Calculated properties

Formula & Symmetry & Case & Theory & Remark & Result & measured \\
\hline
AlSb & F-43m & - & r2SCAN+rVV10 with independent particles and r2SCAN+rVV10's gap & - & high-frequency dielectric constant ε$_∞$ in the independent-particle approximation 10.50; polarization anisotropy of the absorption onset 0.00 eV & electronic permittivity = 9.88 (cubic) \\
WMo2Te6 & P-6m2 & - & a calculation of effective masses (r2SCAN on HSE06+D3's structure, without spin-orbit coupling) & - & hole effective mass in the lightest direction 1.16 m_0; separation ΔE between the top valence band and the next lower band at the hole band edge 0.17 eV; closest approach in energy of the next band to the lowest conduction band in the vicinity of the CBM 0.21 eV; minimum splitting between the top two valence bands near the VBM 0.05 eV & - \\
tetragonal LiNH$_2$ & - & - & HSE & - & calculated lowest direct bandgap 5.16 eV & - \\
cubic RbClO4 & F-43m & - & r²SCAN & - & atomic volume 18 Å^3/atom & volume = 18.65 Å³/atom (diffraction) \\
Mg$_2$LaAs$_2$ & P$\bar{3}$m1, #164 & - & r²SCAN & - & formation energy per atom -1.1 eV/atom & - \\
La$_4$H$_9$ & I4/mmm, #139 & - & r2SCAN+rVV10, from the Fermi surface & - & mean free-carrier plasma frequency ω$_{pl}$ 2.72 eV & - \\
Zn$_3$Ni$_2$Ca & P6/mmm, #191 & - & r²SCAN & - & atomic volume 15 Å^3/atom & - \\
HfRb$_2$Br$_6$ & P$\bar{3}$m1, #164 & - & HSE & - & calculated lowest direct bandgap 4.26 eV & - \\
Ga$_4$SrO$_7$ & C2/c, #15 & - & an optimally tuned hybrid with spin-orbit coupling & - & calculated energy gap 5.6 eV & - \\
Cd$_2$Cs & Cmcm, #63 & - & r²SCAN & - & net magnetic moment μ 0.0 μ_B/atom & - \\
FeNbSi & Pnma, #62 & - & r²SCAN & - & net magnetic moment μ 0.0 μ_B/atom & - \\
NiCaN & P4/mmm, #123 & - & GGA-PBEsol & - & ρ$_{ph}$(300 K) along the most conductive axis 1.33 μΩ·cm; ρ$_{max}$/ρ$_{min}$ over crystal directions 21.98; resistivity due to phonon scattering at 77 K, calculated with Ziman's formula 0.32 μΩ·cm; temperature coefficient of the phonon-limited resistivity at 300 K 0.44 % per K; electron mean free time in the Drude model at 300 K 60.9 fs; unscreened plasma energy ħω_p calculated with the PBEsol functional 4.69 eV & - \\
Te$_3$O$_5$F$_2$ & P2$_1$, #4 & - & HSE & - & calculated energy gap 4.4 eV & - \\
NbTiSbO$_6$ & P2$_1$/c, #14 & - & r²SCAN & - & ρ$_{calc}$ 5.45 g/cm³; decomposition energy (negative if stable) 73 meV atom⁻¹; atomisation energy per atom 5.98 eV/atom & - \\
NbKO$_2$ & P6$_3$/mmc, #194 & - & r²SCAN & - & calculated lowest direct bandgap 1.71 eV & - \\
Y2NH2 & P-3m1 & - & GGA-PBEsol & - & ρ$_{ph}$(300 K) along the most conductive axis 23.81 μΩ·cm; ρ$_{max}$/ρ$_{min}$ over crystal directions 1.12; resistivity due to phonon scattering at 77 K, calculated with Ziman's formula 2.43 μΩ·cm; temperature coefficient of the phonon-limited resistivity at 300 K 0.434 % per K; electron mean free time in the Drude model at 300 K 13.8 fs; unscreened plasma energy ħω_p calculated with the PBEsol functional 3.71 eV & - \\
ThLi$_2$N$_2$ & P$\bar{3}$m1, #164 & - & r²SCAN & - & atomic volume 13 Å^3/atom & ThLi2N2 (P-3): volume = 13.11 Å³/atom (diffraction) \\
PdNi$_2$B & Pnma, #62 & treated as non-magnetic & r²SCAN & - & calculated energy gap 0.0 eV & - \\
Na2AuSb & Cmcm & - & r2SCAN+rVV10 with independent particles and r2SCAN+rVV10's gap, where absorption reaches 1 per μm & by direct transitions alone, 0.38 eV above the indirect gap & optical absorption edge taken at α = 1 μm⁻¹ 0.87 eV & - \\
ThPtBi & F-43m & - & GGA-PBEsol & - & formation energy per atom -0.8 eV/atom & - \\
BaNa$_2$Rb$_2$P$_2$ & P2$_1$/m, #11 & - & an independent-particle absorption spectrum (r2SCAN+rVV10, shifted to HSE06's gap) & - & theoretical maximum solar cell efficiency for a film 50 nm thick 17.3 %; Δn at 589 nm 0.273; refractive index n (λ = 589 nm) 2.70; calculated blueshift of the optical absorption onset from the electronic band gap 0.16 eV & - \\
NbTiNdO$_6$ & P2$_1$/c, #14 & - & r²SCAN & - & formation energy per atom -3.4 eV/atom & - \\
ZrCu3Si2 & P4/nmm & - & r²SCAN & - & formation energy per atom -0.3 eV/atom & - \\
MoHf$_2$Li$_{10}$N$_8$ & P2$_1$/m, #11 & - & r²SCAN & - & formation energy per atom -1.1 eV/atom & - \\